GGA-PBEsol predicts that cristobalite-type BAsO4 (I-4) (-1.5% biaxial strain in the (001) plane) has a lattice constant a of 4.454 Å, a lattice constant c of 6.901 Å, a density of 3.632 g/cm³, a mean distance to the nearest neighbour of 1.514 Å, a shortest distance from B to its first shell of neighbours of 1.472 Å and a longest distance from B to its first shell of neighbours of 1.472 Å. When unstrained BAsO4 (tetragonal, I-4) is measured, a = 4.467, c = 6.79 Å and the density is 3.64 g/cm³ (298 K).

PBE+U gives Sr4Ni6WO16 (Fmm2, No. 42) a lattice constant a of 13.85 Å, a lattice constant b of 13.87 Å and a lattice constant c of 9.828 Å.

PBE+U gives NaNi3O2F6 (P21/c) a lattice constant a of 5.558 Å, a lattice constant b of 4.766 Å, a lattice constant c of 10.67 Å and a β of the conventional cell of 97.10 °.

GGA-PBE gives InGaAs2 (R-3m) (-1.6% biaxial strain in the (0001) plane) a lattice constant a of 3.882 Å, a lattice constant c of 19.71 Å, a density of 6.476 g/cm³, a mean distance to the nearest neighbour of 2.736 Å, a shortest distance from As to its first shell of neighbours of 2.690 Å and a longest distance from As to its first shell of neighbours of 2.873 Å.

GGA-PBE gives Sc3Ni6Bi2Sb3 (Pmmn, No. 59) a lattice constant a of 4.117 Å, a lattice constant b of 12.38 Å and a lattice constant c of 9.983 Å.

r²SCAN gives AuCu3Sn4 (Pmma, No. 51) a lattice constant a of 5.234 Å, a lattice constant b of 4.175 Å, a lattice constant c of 14.53 Å, a density of 9.020 g/cm³ and a mean distance to the nearest neighbour of 2.655 Å.

GGA-PBEsol predicts that MnFeNi2P2 (Pmn21) (-1% biaxial strain in the (001) plane) has a lattice constant a of 3.433 Å, a lattice constant b of 5.481 Å, a lattice constant c of 6.718 Å, a density of 7.622 g/cm³, a mean distance to the nearest neighbour of 2.202 Å and a shortest distance from Mn to its first shell of neighbours of 2.276 Å.

GGA-PBE predicts that orthorhombic potassium metaniobate (+2% uniaxial strain along [100]) has a lattice constant a of 4.064 Å, a lattice constant b of 5.749 Å, a lattice constant c of 5.776 Å, a density of 4.430 g/cm³, a mean distance to the nearest neighbour of 2.091 Å and a shortest distance from O to its first shell of neighbours of 1.878 Å. In the lab, KNbO3 (perovskite, Amm2) shows a = 4.007 Å (on the paper's own axes). In the lab, unstrained KNbO3 (distorted perovskite, Amm2) shows a density of 4.62 g/cm³.

GGA-PBEsol gives Ag3LiS2 (Ibam, No. 72) a lattice constant a of 6.796 Å, a lattice constant b of 11.83 Å, a lattice constant c of 6.184 Å, a density of 5.273 g/cm³, a mean distance to the nearest neighbour of 2.354 Å and a shortest distance from Li to its first shell of neighbours of 2.419 Å.

GGA-PBE gives TiVSi2 (Cmmm, No. 65) a lattice constant a of 3.480 Å, a lattice constant b of 4.270 Å, a lattice constant c of 7.470 Å, a density of 4.637 g/cm³ and a mean distance to the nearest neighbour of 2.527 Å.

GGA-PBEsol predicts that barium silicide (P6/mmm, No. 191) (-0.5% uniaxial strain along [1-100]) has a lattice constant a of 4.091 Å, a lattice constant c of 5.015 Å, a density of 4.399 g/cm³, a mean distance to the nearest neighbour of 2.723 Å, a shortest distance from Ba to its first shell of neighbours of 3.438 Å and a longest distance from Ba to its first shell of neighbours of 3.454 Å. When unstrained BaSi2 (P6/mmm) is measured, a = 4.39, c = 4.83 Å (diffraction). When unstrained BaSi2 (orthorhombic BaSi2 type, Pnma) is measured, the density is 3.54 g/cm³.

r²SCAN gives Rh3Si2 (P-3m1, No. 164) a lattice constant a of 3.967 Å, a lattice constant c of 5.056 Å, a density of 8.792 g/cm³, a mean distance to the nearest neighbour of 2.404 Å, a shortest distance from Si to its first shell of neighbours of 2.379 Å and a longest distance from Si to its first shell of neighbours of 2.655 Å.